Computed values

When tetragonal Zn2AgZr3 [P4/mmm] ((001)-plane biaxial strain: +1.6%) is calculated with DFT (r2SCAN) (remark: without LO-TO splitting), the highest phonon wavenumber at q = 0 (without LO–TO splitting) is 181 cm⁻¹.
We ran r2SCAN+rVV10 on rucklidgeite (Bi2PbTe4) [R-3m] and found that its cell volume per atom is 34.8 Å^3/atom.
We ran r2SCAN+D3(BJ) on trigonal Sn3SSe3Te2 [P3m1] and found that its DOS near EF (about ±0.2 eV) is 0.171 states/eV per atom.
We ran rMS-RPBEl on cubic GaCo4Y [F-43m] (under uniaxial strain of -2% in the [001] direction) and found that its magnetic moment is 0.77 Bohr magnetons per atom. As measured, unstrained GaCo4Y (alloy, P6/mmm) has a saturation moment per atom of 0.7167 μB (4 K, magnetisation to 9 T).
We ran PET-MAD-S 1.6 (machine-learned potential) on tetragonal Ga2AgZr [P4/mmm] (at p = 1.5 GPa) and found that its lowest zone-centre optic mode frequency (negative when imaginary) is 108.2 cm⁻¹.
We ran DFT (r2SCAN) on tetragonal Al3Ga4Ba [P4/mmm] and found that its ρph(300 K) in the ab plane is 11.71 uOhm cm, its phonon contribution to the c-axis resistivity at 300 K is 74.05 uOhm cm, its electron-phonon mass enhancement parameter λ is 0.430 and its electron MFP at 300 K is 10.76 nm.
When TaNiSi [F-43m] is calculated with PBEsol+DMFT, the largest persistent d-electron local moment in the paramagnet is 0.031 μ_B, the largest instantaneous d-shell moment m_inst is 1.035 μ_B and the quasi-particle mass in units of the bare band mass is 1.056.
When rhombohedral ZnS [R3m] (using the ZnSe cell parameters) is calculated with DFT (r2SCAN) (remark: without LO-TO splitting), the highest phonon wavenumber at q = 0 (without LO–TO splitting) is 280 cm⁻¹. Experiment gives unstrained ZnS (F-43m) a highest zone-centre phonon of 277 cm⁻¹ (Raman scattering at room temperature).
We ran hybrid DFT (HSE06) on HfTi2AlC4 [Pmmm] and found that its theoretical band gap is 0.00 eV.
When CdI2-type GeI2 [P-3m1] ((0001)-plane biaxial strain: -0.75%) is calculated with DFT (LDA), the lowest zone-centre optic mode frequency (negative when imaginary) is 89.41 cm⁻¹.
When orthorhombic K3SbS2Se2 [Fmm2] is calculated with DFT (PBEsol), the polycrystalline transverse sound velocity is 1.282 km/s and the Debye temperature from elastic constants is 137.2 K.
We ran DFT (PBEsol) on orthorhombic HfSrO3 [Cmcm] and found that its lowest zone-centre optic mode frequency (negative when imaginary) is 56.65 cm⁻¹, its direction-averaged optical dielectric constant is 4.428 and its polarization-averaged long-wavelength refractive index is 2.104.